Benchmark for LiSrGaN2 (C2/m)

### Volume
| source | value | notes |
|---|---|---|
| r2SCAN | 12.96 Å³/atom | calculated |
| experiment | 13.00 Å³/atom | diffraction |